Simulation summary

With M06-SX, we obtain for 2H-BaNiO3 (#194) (-1% biaxial strain parallel to (0001)) a calculated min. direct gap of 3.745 eV.
With PET-OMat-S (machine-learned potential), we obtain for hexagonal La3CuTiSe7 (#173) an average volume per atom of 26.1 A^3/atom.
With DFT (LDA), we obtain for trigonal Tl2Se (#164) a density of electronic states g(E) within roughly 0.2 eV on either side of the Fermi level of 0.070 states/eV per atom.
With DFT-PBEsol, we obtain for Ti2Mo2AgCu3 (P4mm) an average volume per atom of 14.3 A^3/atom.
Calculations on cubic In3GeN (#221) (at 12 gigapascals) with DFT-PBEsol yield a density of electronic states g(E) within roughly 0.2 eV on either side of the Fermi level of 0.197 states/eV per atom.
In experiments on C10H8I2N2Pt (C2/c), the volume is 13.24 Å³/atom (295 K, diffraction). With rVV10, we obtain for monoclinic C10H8I2N2Pt (#15) an average volume per atom of 12.8 A^3/atom.
Calculations on Fe2PdAlC (P4/mmm) with DFT-r2SCAN (remark: doubtful) yield an incompressibility of 170 GPa.
Calculations on NbMoSi2C4 (P3m1) with DFT-PBEsol (remark: without LO-TO splitting) yield a highest-frequency Γ mode without LO–TO splitting of 756 cm-1.
With r2SCAN+SOC, we obtain for rhombohedral SrTiH4 (#166) (at 6 gigapascals) a density of electronic states g(E) within roughly 0.2 eV on either side of the Fermi level of 0.302 states/eV per atom.
With PET-OMAD-S (machine-learned potential), we obtain for orthorhombic Zr3Bi2P (#63) a Hill shear modulus of 57.94 GPa, a Young's modulus E in the Hill approximation of 147.0 GPa, a polycrystalline Poisson's ratio ν (Hill average) of 0.268, a longitudinal sound velocity vl (polycrystalline) of 4.479 km/s, a transverse elastic wave velocity in the polycrystal of 2.520 km/s and a Debye temperature derived from elastic moduli of 298.3 K.
With HSE03, we obtain for cubic perovskite RbCaH3 (+1.6% biaxial strain parallel to (001)) an effective mass of electrons of 0.49 m₀.
With PET-OMat-S (machine-learned potential), we obtain for monoclinic Si6S5 (#12) (remark: without LO-TO splitting) a highest-frequency Γ mode without LO–TO splitting of 481 cm-1.